[PBEsol] GeSc2Te4 in I-4m2: density ρ = 5.709 g/cc, mean nearest-neighbor separation = 2.882 Å, unit-cell edge length a = 5.826 Å, cell length c = 11.53 Å, average of the 6 shortest interatomic distances from the Sc site = 2.901 Å
[r2SCAN] NiPt in R-3m: net spin moment = 0.54 Bohr magnetons per atom [experiment: Ni0.5Pt0.5 (alloy, Fm-3m): saturation moment per atom 0.22 μB (average moment per atom)]
[PBE+D3(BJ)] SbVS4 in P63/mmc: density ρ = 4.304 g/cc, mean nearest-neighbor separation = 2.509 Å, unit-cell edge length a = 3.400 Å, cell length c = 23.19 Å, average of the 3 shortest interatomic distances from the S site = 2.509 Å
[PET-OMAD-S (machine-learned potential)] AgO in P42/mmc: atomic volume = 14.2 Å3/atom [experiment: AgO (C2/c): volume 13.33 Å³/atom (diffraction)]